Simulation summary

FeCoNi [No. 107] by PBEsol -> elastic modulus C12 116.2 GPa, elastic modulus C13 164.1 GPa, elastic modulus C33 296.0 GPa, elastic modulus C44 121.4 GPa, max. atomic spin moment ms 2.494 μB, νH 0.331 [lab value: FeCoNi (Fm-3m): Poisson's ratio = 0.35 (polycrystal)]
(100) Au₃Bi surface [No. 59], 4.6 Å film by PBE+D4 -> work function Φ 5.06 eV
Sn₂Pb₃Ge₅ [No. 160] by LDA -> average DOS within approximately ±0.4 eV of the Fermi level 0.091 states/eV per atom
ordered In₀.₇₅Ga₀.₂₅P [No. 215], neutral interstitial O atom (Oᵢ), 32-atom cell, from the pure elements by r2SCAN -> formation energy E_f -1.58 eV
Na₃LiGe₈N₁₂ [No. 8] by PBEsol -> average nearest-neighbor distance around Li (CN = 4) 2.238 Å, average nearest-neighbor distance around Na (CN = 4) 2.380 Å
(100) NaAg₂SbS₄ surface [No. 121], 12.1 Å film by HSE06@PBE -> ionization energy 6.16 eV
YTaO₄ (yttrium tantalate) [No. 4] by PBE -> volume per atom 12.2 Å³/atom [lab value: YTaO4 (P2/c): volume = 12.25 Å³/atom (diffraction)]
LiH₂N [No. 5], neutral Li vacancy (V_Li) (4-fold site), 32-atom cell by revPBE -> net μ_spin per cell 1 μB, max. atomic spin moment ms 0.203 μB